PBE0 run on zincblende magnesium selenide finished: calculated maximum bandgap in the neighbourhood of the Fermi energy = 4.311 eV, calculated energy gap between occupied and unoccupied states = 4.311 eV [expt.: band gap 4.05 eV (zinc blende, 300 K)]
PBEsol run on hafnium titanate in Pc finished: calculated maximum bandgap in the neighbourhood of the Fermi energy = 3.135 eV, calculated energy gap between occupied and unoccupied states = 3.135 eV [expt.: HfTiO4 (orthorhombic, Pbcn): optical gap 3.42 eV (film, annealed, indirect allowed transition, XPS Hf:Ti 0.38:0.62, optical absorption)]
revPBE run on In2GaAl2As5 in Cm finished: calculated maximum bandgap in the neighbourhood of the Fermi energy = 0.264 eV, calculated energy gap between occupied and unoccupied states = 0.264 eV
r2SCAN run on SnSi6C in P1, Mg-on-Sn substitution (MgSn), 1 in 4 finished: calculated maximum bandgap in the neighbourhood of the Fermi energy = 0.230 eV, calculated energy gap between occupied and unoccupied states = 0.230 eV
mBJ run on MgZnSe2 in R-3m, Ga substituting for Zn, 1 in 7 finished: calculated maximum bandgap in the neighbourhood of the Fermi energy = 1.094 eV, calculated energy gap between occupied and unoccupied states = 0.000 eV
PBE0 run on Mg2Br3I in P3m1 finished: calculated maximum bandgap in the neighbourhood of the Fermi energy = 4.766 eV, calculated energy gap between occupied and unoccupied states = 4.766 eV
B3LYP run on In4SbAs3 in P-43m, Sn-on-Sb substitution (SnSb), 1 in 4 (remark: doubtful: the k-mesh, or the interpolation on it, may be too coarse) finished: calculated maximum bandgap in the neighbourhood of the Fermi energy = 0.543 eV, calculated energy gap between occupied and unoccupied states = 0.543 eV, net spin magnetic moment per cell = 3 Bohr magnetons, maximum atom-resolved spin moment = 0.386 Bohr magnetons
HSE06@PBE run on Ga4TeSe2S in P3m1 finished: calculated maximum bandgap in the neighbourhood of the Fermi energy = 1.253 eV, calculated energy gap between occupied and unoccupied states = 1.253 eV
AM05 run on orthorhombic iron disulphide, Co-on-Fe substitution (CoFe), 1 in 8 (remark: doubtful) finished: calculated maximum bandgap in the neighbourhood of the Fermi energy = 0.589 eV
PBE run on α-LiFeO2-type lithium indium oxide, under +1.2% of biaxial strain in the (001) plane finished: calculated maximum bandgap in the neighbourhood of the Fermi energy = 2.046 eV, calculated energy gap between occupied and unoccupied states = 2.046 eV [expt.: unstrained LiInO2 (tetragonal, I41/amd): band gap 4.0 eV (powder, UV-vis diffuse reflectance)]
PBE0@PBE run on Ga8Te3Se3S2 in P3m1, neutral Te monovacancy (VTe) (site 1 of 3), 48-atom cell finished: calculated maximum bandgap in the neighbourhood of the Fermi energy = 1.504 eV, calculated energy gap between occupied and unoccupied states = 1.504 eV
PBE0 run on caesium dichloroiodide in R-3m, S-on-I substitution (SI), 1 in 8 (remark: doubtful) finished: calculated maximum bandgap in the neighbourhood of the Fermi energy = 2.215 eV
PBE run on MgZnO2 in R-3m, neutral Zn monovacancy (VZn), 28-atom cell finished: calculated maximum bandgap in the neighbourhood of the Fermi energy = 2.736 eV, calculated energy gap between occupied and unoccupied states = 0.000 eV [expt.: Mg0.5Zn0.5O (alloy): band gap 4.5 eV (film, metastable solid solution)]
r²SCAN+rVV10 run on Ge2Si3 in C2/m, Bi-on-Ge substitution (BiGe) (next to 4 Ge), 1 in 12 finished: calculated maximum bandgap in the neighbourhood of the Fermi energy = 0.571 eV, calculated energy gap between occupied and unoccupied states = 0.000 eV
PBE run on GeSi11 in Pmm2, neutral H interstitial, 24-atom cell finished: calculated maximum bandgap in the neighbourhood of the Fermi energy = 0.365 eV, calculated energy gap between occupied and unoccupied states = 0.000 eV
PBEsol run on monoclinic GaB4P5 in Cm, No. 8, boron-site zinc (site 2 of 4), substituted fraction x = 1/12 finished: calculated maximum bandgap in the neighbourhood of the Fermi energy = 0.367 eV, calculated energy gap between occupied and unoccupied states = 0.000 eV
rev-vdW-DF2 run on molybdenite (molybdenum(IV) sulfide) in P63/mmc finished: calculated maximum bandgap in the neighbourhood of the Fermi energy = 0.845 eV, calculated energy gap between occupied and unoccupied states = 0.845 eV
PBE+D3(BJ) run on WMoS4 in P-6m2, neutral S monovacancy (VS) (next to 3 W), 24-atom cell finished: calculated maximum bandgap in the neighbourhood of the Fermi energy = 0.434 eV, calculated energy gap between occupied and unoccupied states = 0.434 eV [expt.: undoped WMoS4 (alloy, P63/mmc): band gap 1.4 eV (photoluminescence at ambient conditions)]
PBEsol run on stannic oxide in I4/m, neutral Sn monovacancy (VSn), 36-atom cell finished: calculated maximum bandgap in the neighbourhood of the Fermi energy = 1.464 eV, calculated energy gap between occupied and unoccupied states = 0.000 eV [expt.: undoped SnO2 (phase not stated): band gap 3.5 eV (before swift heavy ion irradiation)]
PBE+D3(BJ) run on Mo2SSe2Te in P3m1, Br-on-S substitution (BrS), 1 in 4 finished: calculated maximum bandgap in the neighbourhood of the Fermi energy = 0.453 eV, calculated energy gap between occupied and unoccupied states = 0.000 eV
PBEsol run on ZrSiC2 in R3m, under +3.6% of biaxial strain in the (0001) plane (on the ordered crystal's own axes) finished: calculated maximum bandgap in the neighbourhood of the Fermi energy = 1.134 eV, calculated energy gap between occupied and unoccupied states = 1.134 eV
PBE+D3(BJ) run on Al6PAs2Sb3 in P3m1, Si-on-Sb substitution (SiSb) (site 3 of 3), 1 in 12 finished: calculated maximum bandgap in the neighbourhood of the Fermi energy = 0.442 eV, calculated energy gap between occupied and unoccupied states = 0.000 eV
PBE+D3 run on Al3P2As in P3m1 finished: calculated maximum bandgap in the neighbourhood of the Fermi energy = 1.421 eV, calculated energy gap between occupied and unoccupied states = 1.421 eV
r2SCAN run on Pb2WO5 in C2/m, vanadium-on-W substitution, 1 in 4 finished: calculated maximum bandgap in the neighbourhood of the Fermi energy = 3.143 eV, calculated energy gap between occupied and unoccupied states = 0.000 eV [expt.: undoped Pb2WO5 (C2/m): band gap 3.9 eV (powder, UV/Vis reflectance absorption edge)]
PBE run on Zr3TiO8 in I-42m, neutral H at an interstitial site (H_i), 24-atom cell finished: calculated maximum bandgap in the neighbourhood of the Fermi energy = 3.304 eV, calculated energy gap between occupied and unoccupied states = 0.090 eV
HSE06@PBE run on germanium(IV) nitride in I-43d, C-on-N substitution (CN), 1 in 16 finished: calculated maximum bandgap in the neighbourhood of the Fermi energy = 2.177 eV, calculated energy gap between occupied and unoccupied states = 2.177 eV, net spin magnetic moment per cell = 1 Bohr magnetons, maximum atom-resolved spin moment = 0.235 Bohr magnetons
r2SCAN run on SnGe3Se2Te2 in Pm, neutral antisite Sn on the Te sublattice (SnTe) (6-fold site), 32-atom cell finished: calculated maximum bandgap in the neighbourhood of the Fermi energy = 0.201 eV, calculated energy gap between occupied and unoccupied states = 0.000 eV
PBE run on SrSiN2 in P21/c, neutral Sr monovacancy (VSr), 32-atom cell finished: calculated maximum bandgap in the neighbourhood of the Fermi energy = 3.015 eV, calculated energy gap between occupied and unoccupied states = 0.000 eV [expt.: undoped SrSiN2 (P21/c): band gap 4.2 eV (powder, diffuse reflectance)]
HSE06 run on ScAl3O6 in R3, N-on-O substitution (NO) (site 1 of 2), 1 in 24 finished: calculated maximum bandgap in the neighbourhood of the Fermi energy = 3.601 eV, calculated energy gap between occupied and unoccupied states = 3.033 eV, net spin magnetic moment per cell = 1 Bohr magnetons, maximum atom-resolved spin moment = 0.603 Bohr magnetons
PBEsol run on TiSiC2 in P3m1, neutral C interstitial (C_i), under +2% of biaxial strain in the (0001) plane (on the ordered crystal's own axes), 32-atom cell finished: calculated maximum bandgap in the neighbourhood of the Fermi energy = 0.584 eV, calculated energy gap between occupied and unoccupied states = 0.584 eV
PBE run on HgZnS2 in P3m1, Li-on-Hg substitution (LiHg), 1 in 9 finished: calculated maximum bandgap in the neighbourhood of the Fermi energy = 0.764 eV, calculated energy gap between occupied and unoccupied states = 0.000 eV
PBEsol run on InAl2P3 in P3m1, Cd substituting for In, under -2.4% of biaxial strain in the (0001) plane ({111} on the underlying cubic axes), 1 in 4 finished: calculated maximum bandgap in the neighbourhood of the Fermi energy = 0.805 eV, calculated energy gap between occupied and unoccupied states = 0.000 eV